Calculated properties

As measured, RbAu4In6 (P-6m2) has a volume of 23.05 Å³/atom (293 K, diffraction). r²SCAN gives RbAu4In6 (P-6m2) a volume of 23.6 Å³/atom.
r²SCAN gives RbSbTeO6 (P312) an energy of formation of -1.49 eV/atom.
r2SCAN+rVV10 predicts that O7 P4 S1 (P-1) has a volume of 15.0 Å³/atom.
r²SCAN predicts that As1 O1 Y1 Zn1(102) surface (P4/nmm) has an ionization energy of 3.87 eV.
r²SCAN gives N4 Ta3 Ti1 (Pm-3m) a spin polarisation of the current, negative for the minority spin of 0.00 %, a lowest plasma frequency of any direction of 10.20 eV, a highest plasma frequency of any direction of 10.20 eV, a resistivity times mean free path of 4.8 10⁻¹⁶ Ω m², a resistivity times mean free path, along the best axis of 4.8 10⁻¹⁶ Ω m² and a resistivity times mean free path, along the worst axis of 4.8 10⁻¹⁶ Ω m².
As measured, YS (cubic, Fm-3m) has a density of 4.92 g/cm³. r²SCAN predicts that YS (Pm-3m) has a density of 5.04 g/cm³, an energy above competing phases of 386 meV/atom, a cohesive energy of 5.41 eV/atom and a states at Fermi level of 0.33 per eV per atom.
r²SCAN predicts that Ir2 Pd1 Sc4 (I4/mmm) has a mean linear thermal expansion at 300 K in the full quasi-harmonic approximation by r2SCAN of 8.7 10⁻⁶/K, a share of the positive part of the expansion at 300 K that modes with a negative Grüneisen parameter cancel, by r2SCAN of 1 % and a mismatch between 21 × 10⁻⁶/K and the mean linear thermal expansion at 300 K by r2SCAN of 12.7 10⁻⁶/K.
r2SCAN+rVV10 gives Mo2 O9 Sb1 Y1(010) surface (C2/c) an ionization energy of 6.58 eV.
the Boltzmann equation for a metal (on r2SCAN's electron-phonon coupling, with PBEsol's spin-orbit correction) predicts that Al4 C6 Hf3 (R-3m) has a mean free path of electrons at 300 K in r2SCAN, with any correction for spin-orbit coupling of 11.6 nm, a phonon-limited resistivity at 300 K in r2SCAN, with any correction for spin-orbit coupling of 34.45 μΩ cm, a resistivity at 300 K of a square wire 8 nm wide in r2SCAN, with any correction for spin-orbit coupling of 45.5 μΩ cm, a Drude lifetime of the electrons at 300 K in r2SCAN, with any correction for spin-orbit coupling of 20.7 fs, a ratio of the highest to the lowest resistivity by direction of 13.35 and a phonon-limited resistivity at 300 K along the best direction of 23.83 μΩ cm.
r²SCAN predicts that C2 Sc2 W1 (C2/c) has an energy of formation of -0.57 eV/atom.
r²SCAN gives Bi2 Co1 Tm6 (P-62m) an energy of formation of -0.53 eV/atom.
r²SCAN predicts that the (20-21) surface of WRu3 (P63/mmc) has a work function of 4.83 eV.
r²SCAN gives Ag4 Zn2 Zr3 (I4/mmm) a volume of 18.2 Å³/atom.
r²SCAN gives B1 In3 O6 (Cm) a shear modulus of 53 GPa and a Young's modulus of 143 GPa.
HSE gives Ga1 O6 Te1 Y1 (P-31c) a calculated band gap of 5.37 eV.
GGA-PBEsol gives TiTa2Nb2 (C2/m) (wavelength: 633, thickness: 10) a least plasma energy over polarisations of 5.85 eV, a ratio of the second-greatest to the greatest of the three principal plasma energies of 0.97, a reflectance at 633 nm of 56 %, a plasmonic quality −ε1/ε2 at 633 nm of 0.33, a lightness L* of 77 and a redness a* of 3.
r2SCAN+U gives Fe1 Mg14 O16 V1 (Pmmm) a shear modulus of 126 GPa and a Young's modulus of 303 GPa.
r²SCAN predicts that Li2 Mg1 O4 Pb1 (I-4m2) has an energy of formation of -1.92 eV/atom.
r2SCAN+rVV10 gives Au1 Ca1 In2(170) surface (Cmcm) a work function of 3.52 eV.
HSE06, on the structure from r2SCAN+U predicts that RbNa2CrO4 (I-42m) has an electronic permittivity of 2.76.
r2SCAN+U gives wurtzite CoO (P6_3mc) a free path beyond which half of the heat is carried at 300 K by the Boltzmann equation in r2SCAN+U of 76.1 nm and a share of the heat-carrying phonons' scattering that is by four-phonon collisions at 300 K by the Boltzmann equation in r2SCAN+U of 17.5 %.
r²SCAN gives Hf3ZrO8 (P1) a net moment of 0.00 μB/atom.
HSE gives Ho2 Mg1 O6 Ti1 (P2_1/c) a lattice thermal conductivity along a at 300 K by the Boltzmann equation in HSE06 of 4.59 W/(m K), a lattice thermal conductivity along b at 300 K by the Boltzmann equation in HSE06 of 4.61 W/(m K), a lattice thermal conductivity along c at 300 K by the Boltzmann equation in HSE06 of 4.25 W/(m K), a free path beyond which half of the heat is carried at 300 K by the Boltzmann equation in HSE06 of 54.6 nm, a mean lattice thermal conductivity with one isotope of each element at 300 K by the Boltzmann equation in HSE06 of 4.49 W/(m K) and a share of the heat-carrying phonons' scattering that is by four-phonon collisions at 300 K by the Boltzmann equation in HSE06 of 12.1 %.
Ziman's formula (on r2SCAN's electron-phonon coupling, with PBEsol's spin-orbit correction) predicts that C3 Hf2 Zr1 (P-3m1) has a rise of the phonon-limited resistivity with temperature at 300 K in r2SCAN, with any correction for spin-orbit coupling of 0.509 % per K.
HSE06 without spin-orbit coupling, averaged at 300 K, over all directions gives orthorhombic Sr2Ge (Pnma) (carriers: holes) a mean hole mass in HSE06 without spin-orbit coupling of 0.534 mₑ.
r²SCAN gives Bi1 Pt1 Se1 (P2_13) an energy of formation of -0.39 eV/atom.
Experimentally, BaO (Fm-3m) has an electronic permittivity of 3.9 (from n squared). HSE06, on the structure from r2SCAN+rVV10 predicts that B1 BaO has an electronic permittivity in HSE06 of 3.68.
r2SCAN+rVV10 predicts that Be2 Mg1 P2 (P-3m1) has a density of 2.44 g/cm³, an energy above competing phases of -89 meV/atom and a cohesive energy of 3.92 eV/atom.
r²SCAN predicts that Hf2 Sn1(010) surface (Pnma) has a surface energy of 1.65 J/m2.
HSE06, on the structure from r2SCAN, of the electrons alone, at long wavelengths gives Ge1 Hg3 O4 (P1) a refractive index in HSE06 of 2.115 and a birefringence in HSE06 of 0.502.
r2SCAN+U with the gap of HSE06, with independent particles predicts that wolframite-type MnMoO4 (gap: HSE06, wavelength: 365, period: 100, width: 30, height: 150) has a film's refractive index n at 365 nm of 2.81 and a film's extinction coefficient k at 365 nm of 0.92.
r2SCAN+rVV10 predicts that As1 Br6 Hg1 Rb2 (Fm-3m) has a bulk modulus of 28 GPa.